DFT results

awaruite (FeNi₃) (-3% [110] uniaxial strain, lateral dimensions fixed) was studied in SevenNet-0 (machine-learned potential) (remark: without LO-TO splitting), where its maximum zone-center phonon frequency (no LO-TO splitting) equals 313 cm^-1. Ga₃CuP₂Se₂ [P4̄m2, #115] was studied in DFT (PBEsol) (remark: without LO-TO splitting), where its maximum zone-center phonon frequency (no LO-TO splitting) equals 364 cm^-1. Within DFT (LDA), CdSiF₆ [Fm3̄m, #225] (remark: without LO-TO splitting) is found to have a maximum zone-center phonon frequency (no LO-TO splitting) of 742 cm^-1. Within DFT (PBEsol), L21 InAu₂Y (remark: without LO-TO splitting) is found to have a maximum zone-center phonon frequency (no LO-TO splitting) of 152 cm^-1. Within DFT (r2SCAN), GaInLa₂O₆ [R3̄, #148] (remark: without LO-TO splitting) is found to have a maximum zone-center phonon frequency (no LO-TO splitting) of 680 cm^-1. Na4ZnAs2 [R-3m] was studied in PET-MAD-S 1.6 (machine-learned potential) (remark: without LO-TO splitting), where its maximum zone-center phonon frequency (no LO-TO splitting) equals 338 cm^-1. Ca3Se2Te [P-3m1] was studied in SOGGA (remark: without LO-TO splitting), where its maximum zone-center phonon frequency (no LO-TO splitting) equals 246 cm^-1. VTaN₂ [Pmma, #51] was studied in DFT (PBEsol) (remark: without LO-TO splitting), where its maximum zone-center phonon frequency (no LO-TO splitting) equals 647 cm^-1. SrCO₃ [R3m, #160] (+2% [11̄00] uniaxial strain, lateral dimensions fixed) was studied in DFT (PBEsol) (remark: without LO-TO splitting), where its maximum zone-center phonon frequency (no LO-TO splitting) equals 1422 cm^-1. When unstrained SrCO3 (Pnma) is measured, the highest zone-centre phonon is 1546 cm⁻¹ (298 K, Raman spectroscopy). Sn₂S₃ [C2/m, #12] was studied in rVV10 (remark: doubtful: it relaxed to a cell whose proportions differ from the given one's by over 8%; without LO-TO splitting), where its maximum zone-center phonon frequency (no LO-TO splitting) equals 267 cm^-1. Within HSE06+D3(BJ), HfZrSnS6 [R3] (at 1 GPa) (remark: without LO-TO splitting) is found to have a maximum zone-center phonon frequency (no LO-TO splitting) of 350 cm^-1. In₂Zn₃O₆ [R3m, #160] was studied in DFT (PBEsol) (remark: without LO-TO splitting), where its maximum zone-center phonon frequency (no LO-TO splitting) equals 700 cm^-1. Ca3Zn [Pm-3m] (on the lattice of Ca3Mg) was studied in PET-OMat-S (machine-learned potential) (remark: without LO-TO splitting), where its maximum zone-center phonon frequency (no LO-TO splitting) equals 191 cm^-1. Within DFT (r2SCAN), Al₉Nb₂Ti [Fmmm, #69] (10 GPa) (remark: without LO-TO splitting) is found to have a maximum zone-center phonon frequency (no LO-TO splitting) of 426 cm^-1. Within PET-OMat-S (machine-learned potential), TiNbMoSi5 [P4/mmm] (remark: doubtful: it relaxed to a cell whose proportions differ from the given one's by over 8%; without LO-TO splitting) is found to have a maximum zone-center phonon frequency (no LO-TO splitting) of 316 cm^-1. Cd₂MgS₂Se [Imm2, #44] was studied in DFT (PBEsol) (remark: without LO-TO splitting), where its maximum zone-center phonon frequency (no LO-TO splitting) equals 334 cm^-1. Within DFT (PBEsol), Cu₂Ta₂Si₂AsP [P4mm, #99] (remark: without LO-TO splitting) is found to have a maximum zone-center phonon frequency (no LO-TO splitting) of 434 cm^-1. Within PET-OMat-S (machine-learned potential), Al₂In₄AsSb₅ [P3m1, #156] (-2% (0001) biaxial strain) (remark: without LO-TO splitting) is found to have a maximum zone-center phonon frequency (no LO-TO splitting) of 308 cm^-1. Within DFT (r2SCAN), Ge₇C [Cm, #8] (remark: without LO-TO splitting) is found to have a maximum zone-center phonon frequency (no LO-TO splitting) of 549 cm^-1. ReB₂ [R3̄m, #166] (-1.6% (101̄0) biaxial strain) was studied in DFT (PBEsol) (remark: without LO-TO splitting), where its maximum zone-center phonon frequency (no LO-TO splitting) equals 912 cm^-1. AgCa₂Sr [P4mm, #99] was studied in DFT (PBEsol) (remark: without LO-TO splitting), where its maximum zone-center phonon frequency (no LO-TO splitting) equals 158 cm^-1. Within DFT (r2SCAN), MoVN [P4/nmm, #129] (remark: without LO-TO splitting) is found to have a maximum zone-center phonon frequency (no LO-TO splitting) of 612 cm^-1. gamma-InSe [R3m] (-3% uniaxial strain along [1-100], other dimensions held) was studied in r2SCAN+D3(BJ) (remark: without LO-TO splitting), where its maximum zone-center phonon frequency (no LO-TO splitting) equals 235 cm^-1. In experiments on unstrained InSe (γ (3R), R3m), the highest zone-centre phonon is 225 cm⁻¹ (single crystal, A1 nonpolar mode, Raman scattering). La7Zn [Fm-3m] was studied in SevenNet-0 (machine-learned potential) (remark: without LO-TO splitting), where its maximum zone-center phonon frequency (no LO-TO splitting) equals 64 cm^-1.